fct iron platinum was studied in PBEsol, where its volume equals 13.4 Å³/atom. As measured, FePt (P4/mmm) has a volume of 13.70 Å³/atom (diffraction).